When NaBr (Fm-3m) is measured, the highest zone-centre phonon is 135 cm⁻¹ (film, far-infrared transmission).
Q: What does LDA give for rock-salt sodium bromide (remark: without LO-TO splitting)?
A: The maximum zone-center phonon frequency (no LO-TO splitting) is 154 1/cm.